First-principles data

1. V6PtSi in Pm-3: r2SCAN crystal density 8.28 g/cc, energy above the lowest-energy combination of other phases 16 meV/atom, cohesive energy of the solid 5.28 eV atom⁻¹, density of states at the Fermi energy 1.41 per eV per atom
2. LuWN3 in Pna2_1: r2SCAN crystal density 11.41 g/cc, energy above the lowest-energy combination of other phases 28 meV/atom, cohesive energy of the solid 6.49 eV atom⁻¹
3. V2GaC in P6_3/mmc: PBEsol, Reuss's bound at 300 K Reuss lower bound on the bulk modulus at T = 300 K from GGA-PBEsol 184 GPa
4. Co3PdF12 in P-1: r2SCAN+U formation energy from the elements -1.97 eV atom⁻¹
5. Mg3OsH6 in Amm2: r2SCAN formation energy from the elements -0.33 eV atom⁻¹
6. GaP: r2SCAN, on the structure from r2SCAN ion-clamped dielectric constant from the r2SCAN meta-GGA 9.36; vs expt.: electronic permittivity = 9.11
7. LuRh3In2 in P-3m1: r2SCAN cell volume per atom 17.0 A^3/atom
8. KInSe2 in I4/mcm: PBE magnetic moment per atom 0.00 Bohr magnetons per atom
9. Cs2NiAs2 in Pnma: r2SCAN magnetic moment per atom 0.00 Bohr magnetons per atom
10. LiMnGe in P2_1/m: r2SCAN crystal density 4.65 g/cc, cohesive energy of the solid 3.16 eV atom⁻¹, density of states at the Fermi energy 0.273 per eV per atom
11. trigonal Cs3Bi2Br9: DD-r2SCANH with spin-orbit coupling offset of the lowest direct gap above the band gap computed with DD-r²SCANH 0.19 eV
12. TlTaCl6 in F-43m: PBE magnetic moment per atom 0.00 Bohr magnetons per atom
13. Hg2Sb2O7 pyrochlore: r2SCAN ε_elec from r2SCAN 5.01
14. Cs2Rb4SbP in R-3m: r2SCAN+rVV10 cell volume per atom 39.4 A^3/atom
15. AgBaF5 in P-1: r2SCAN calculated bandgap energy 1.90 eV
16. CsAuO2 in Cmcm: r2SCAN+rVV10 formation energy from the elements -0.88 eV atom⁻¹
17. Cu2CoI4 in I-42m: r2SCAN+U+rVV10 crystal density 5.46 g/cc, energy above the lowest-energy combination of other phases 6 meV/atom
18. Ba2TmBiO6 in R-3: PBE formation energy from the elements -2.44 eV atom⁻¹
19. MoO(P2O7) in P1: r2SCANh calculated lowest direct bandgap 3.01 eV, crystal density 3.15 g/cc
20. CNBr3 in Pnma: HSE06+D3 cell volume per atom 27.4 A^3/atom
21. Pr2FeCrO6 in P21/c: r2SCAN G-modulus 87 GPa, Young's modulus E 225 GPa
22. SrAu4In4 in P4/nbm: r2SCAN cell volume per atom 24.8 A^3/atom
23. LuAuSe2 in R-3m: r2SCAN+rVV10 crystal density 7.79 g/cc, cohesive energy of the solid 4.63 eV atom⁻¹
24. Ag3NiF6 in P2_1/c: r2SCAN+U calculated lowest direct bandgap 0.36 eV